Simulation summary

We ran G0W0 with spin-orbit coupling on GaAlO<sub>3</sub> [Pna2<sub>1</sub>] and found that its theoretical VBM–CBM gap is 6.52 eV. Experiment gives GaAlO3 (alloy, R-3c) a band gap of 6.45 eV (film, XPS energy-loss onset).

When skippenite (Bi<sub>2</sub>TeSe<sub>2</sub>) [R-3m] is calculated with HSE06 with spin-orbit coupling, the theoretical VBM–CBM gap is 0.18 eV. Measurements on Bi2TeSe2 (alloy, R-3m) find a band gap of 0.25 eV (ARPES at 10-80 K).

We ran optB86b-vdW on Tl2SrTe2 [R-3m] and found that its theoretical VBM–CBM gap is 1.06 eV.

When TlCa<sub>23</sub>Zr<sub>3</sub>TaO<sub>32</sub> [Fmm2] is calculated with r2SCAN0, the theoretical VBM–CBM gap is 4.74 eV.

When CaYGe₂ [#12] is calculated with r²SCAN, the theoretical VBM–CBM gap is 0.00 eV.

We ran HSE on Sr<sub>4</sub>Bi<sub>6</sub>Se<sub>13</sub> [P2<sub>1</sub>/m] and found that its theoretical VBM–CBM gap is 0.89 eV.

We ran HSE on SrCdB2O5 [C2/c] and found that its theoretical VBM–CBM gap is 5.11 eV.

When Cu<sub>2</sub>Cd<sub>3</sub>Ge<sub>2</sub>S<sub>8</sub> [P-4] is calculated with r²SCAN, the theoretical VBM–CBM gap is 1.12 eV.

When Fe<sub>3</sub>Ni<sub>5</sub>Al [Cmmm] is calculated with r²SCAN, the theoretical VBM–CBM gap is 0.00 eV.

When Y3BO6 [Pnma] is calculated with HSE, the theoretical VBM–CBM gap is 6.29 eV.

We ran HSE on CuAlSn<sub>2</sub>As<sub>4</sub> [I-4] and found that its theoretical VBM–CBM gap is 0.61 eV.

When Sm<sub>2</sub>Zr<sub>2</sub>O<sub>5</sub>SeS [C2/m] is calculated with HSE (remark: 4f levels left out), the theoretical VBM–CBM gap is 2.99 eV.